DFT results

MgCu2ZnGa2 (No. 164) / r2SCAN meta-GGA / V/N: 14.8 A^3/atom
TaTi3Mo4 (No. 25) / PET-OMAD-S (machine-learned potential) / V/N: 15.9 A^3/atom
AlB4N5 (No. 44), biaxially strained by +2% in the (001) plane / r2SCAN meta-GGA / V/N: 6.9 A^3/atom
chromium disilicide (No. 70) / revM06 / V/N: 11.4 A^3/atom [experiment: CrSi2 (P6422): volume 12.02 Å³/atom (diffraction)]
BeZn2Se3 (P3m1) / optB86b-vdW / V/N: 21.1 A^3/atom
Hf2VS2Se3Te (No. 8) / HSE06+D3(BJ) / V/N: 21.9 A^3/atom
TiCu2 (No. 129) / r2SCAN meta-GGA / V/N: 13.3 A^3/atom
mitrofanovite Pt3Te4 / r2SCAN+rVV10 / V/N: 23.5 A^3/atom [experiment: volume 23.21 Å³/atom (diffraction)]
YAlF6 (No. 225), biaxially strained by +1.5% in the (001) plane / DFT-LDA / V/N: 15.5 A^3/atom
wurtzite boron phosphide (No. 186), biaxially strained by -3% in the (0001) plane / DFT (PBEsol) / V/N: 10.9 A^3/atom [experiment: unstrained BP (F-43m): volume 11.77 Å³/atom (diffraction)]
Ca2AsP3N8 (P1) / DFT (PBEsol) / V/N: 12.1 A^3/atom
WCo2GeSi2 (No. 99) / DFT (PBEsol) / V/N: 12.0 A^3/atom
Hg2ZnSe3 (No. 156), at a pressure of 4 GPa / HSEsol / V/N: 24.7 A^3/atom
Zr3RhSi3Ge2 (No. 189) / DFT (PBEsol) / V/N: 16.3 A^3/atom
BaPdSnSi2 (No. 107) / HSE06 hybrid DFT / V/N: 22.3 A^3/atom
PtSiGe (Pmn21) / OFR2 / V/N: 16.7 A^3/atom
Hg4BeS4Se (No. 160) / DFT (PBEsol) / V/N: 23.6 A^3/atom
Ca4N2ClI (No. 166), biaxially strained by +1.2% in the (11-20) plane / r2SCAN+D4 / V/N: 21.0 A^3/atom
ZrPt2Ni (No. 123) / PET-OMat-S (machine-learned potential) / V/N: 15.5 A^3/atom
WNbC2 (Pmm2) / HISS / V/N: 10.7 A^3/atom
wurtzite zinc sulphide, uniaxial [11-20] strain of -2.4% / DFT (PBEsol) / V/N: 19.1 A^3/atom [experiment: unstrained ZnS (P63mc): volume 19.81 Å³/atom (diffraction)]
PbCd4Se5 (Imm2) / HSE06 hybrid DFT / V/N: 30.9 A^3/atom
Li6AgAuO2 (No. 187) / DFT (PBEsol) / V/N: 14.4 A^3/atom
Ta2V3C2N3 (No. 187) / r2SCAN meta-GGA / V/N: 9.8 A^3/atom